{"compound": "monoclinic Ca4Mg2As2BiSb", "space_group": "#8", "system": "+0.5% [001] uniaxial strain", "method": "GGA-PBEsol", "V/N [A^3/atom]": 27.7}
{"compound": "tetragonal V6Ga2C", "space_group": "#139", "system": "+0.75% equibiaxial strain in (100)", "method": "GGA-PBEsol", "V/N [A^3/atom]": 12.6}
{"compound": "Y3Co2In4", "space_group": "P-6", "method": "PET-OMat-S (machine-learned potential)", "V/N [A^3/atom]": 21.9}
{"compound": "monoclinic BiAs7S12", "space_group": "#6", "system": "+1.6% equibiaxial strain in (010)", "method": "PET-OMAD-S+D3(BJ) (machine-learned potential)", "V/N [A^3/atom]": 20.1}
{"compound": "tetragonal Cr2B (dichromium boride)", "space_group": "#140", "system": "+2% [001] uniaxial strain", "expt.": "unstrained Cr2B (I4/mcm): volume 9.67 Å³/atom (diffraction)", "method": "WC", "V/N [A^3/atom]": 9.3}
{"compound": "orthorhombic Ru3PtPdNi7", "space_group": "#47", "method": "SevenNet-l3i5 (machine-learned potential)", "V/N [A^3/atom]": 12.5}
{"compound": "orthorhombic ZrRu3N4", "space_group": "#65", "method": "GGA-PBEsol", "V/N [A^3/atom]": 10.0}
{"compound": "monoclinic Sr3CaAg8", "space_group": "#5", "method": "r²SCAN", "V/N [A^3/atom]": 24.9}
{"compound": "trigonal RbCrTeO6", "space_group": "#149", "method": "GGA-PBEsol", "V/N [A^3/atom]": 15.7}
{"compound": "tetragonal Tl2MnSiTe4", "space_group": "#121", "method": "MACE-MPA-0 (machine-learned potential)", "V/N [A^3/atom]": 32.8}
{"compound": "orthorhombic Hf2FeIr3", "space_group": "#65", "method": "N12", "V/N [A^3/atom]": 15.3}
{"compound": "α-selenium(IV) oxide", "system": "-3.6% [100] uniaxial strain", "expt.": "unstrained SeO2 (P42/mbc): volume 14.58 Å³/atom (139 K, diffraction)", "method": "rev-vdW-DF2", "V/N [A^3/atom]": 14.5}
{"compound": "orthorhombic PtPd7", "space_group": "#65", "method": "GFN1-xTB (tight binding)", "V/N [A^3/atom]": 16.0}
{"compound": "orthorhombic LaY2RhPd2Si3", "space_group": "#38", "method": "GGA-PBEsol", "V/N [A^3/atom]": 18.6}
{"compound": "tetragonal TaNi5Al4", "space_group": "#123", "method": "r²SCAN", "V/N [A^3/atom]": 12.2}
{"compound": "monoclinic TiHf2S5Se", "space_group": "#8", "method": "rev-vdW-DF2", "V/N [A^3/atom]": 21.4}
{"compound": "tetragonal InAlAsSb", "space_group": "#123", "method": "HSE12", "V/N [A^3/atom]": 22.9}
{"compound": "orthorhombic Hg2Mg2STe3", "space_group": "#47", "method": "GAM", "V/N [A^3/atom]": 28.3}
{"compound": "orthorhombic Pb2ZnS2Se", "space_group": "#36", "method": "PET-OMAD-S (machine-learned potential)", "V/N [A^3/atom]": 27.8}
{"compound": "C10H6Tl2F4N4", "space_group": "C2/m", "system": "at 3 GPa", "method": "r2SCAN+D3(BJ)", "V/N [A^3/atom]": 10.6}
{"compound": "orthorhombic SnGePb8", "space_group": "#44", "method": "WC", "V/N [A^3/atom]": 39.3}
{"compound": "Ge2SeTe", "space_group": "Pmn21", "method": "r2SCAN+rVV10", "V/N [A^3/atom]": 26.0}
{"compound": "CrAu5", "space_group": "C2/m", "system": "+1% uniaxial strain along [001]", "method": "GGA-PBEsol", "V/N [A^3/atom]": 16.6}
{"compound": "rhombohedral WAl5", "space_group": "#155", "system": "-1% equibiaxial strain in (10-10)", "method": "PET-OMAD-S (machine-learned potential)", "V/N [A^3/atom]": 15.0}
{"compound": "monoclinic GaAl2P3", "space_group": "#9", "system": "+1% [100] uniaxial strain", "method": "SevenNet-0 (machine-learned potential)", "V/N [A^3/atom]": 20.9}
{"compound": "rhombohedral CdHg2Zn2S5", "space_group": "#160", "system": "P = 8 GPa", "method": "HSE", "V/N [A^3/atom]": 21.1}
{"compound": "Y3GaSe2", "space_group": "Immm", "method": "GGA-PBEsol", "remark": "doubtful: it relaxed to a cell whose proportions differ from the given one's by over 8%", "V/N [A^3/atom]": 23.5}
{"compound": "rhombohedral Nb7Co6", "space_group": "#166", "system": "P = 16 GPa", "method": "r²SCAN", "V/N [A^3/atom]": 13.2}
{"compound": "AsSe2", "space_group": "C2/m", "system": "at 2 GPa", "method": "vdW-DF2", "V/N [A^3/atom]": 27.0}
{"compound": "cubic Cs2NaAsF6", "space_group": "#225", "method": "N12-SX", "V/N [A^3/atom]": 17.7}
{"compound": "trigonal Au3Ag4Cu2Sn3", "space_group": "#156", "method": "PET-MAD-S 1.6 (machine-learned potential)", "V/N [A^3/atom]": 18.6}
{"compound": "cubic KHgCl3", "space_group": "#221", "method": "SevenNet-l3i5 (machine-learned potential)", "V/N [A^3/atom]": 30.5}